First-principles data

formula  space group  measured  theory  net moment [μB per atom]
FeV  #15  FeV (Pm-3m): saturation moment per atom = 0.41 μB (saturation magnetisation)  PBEsol  0.36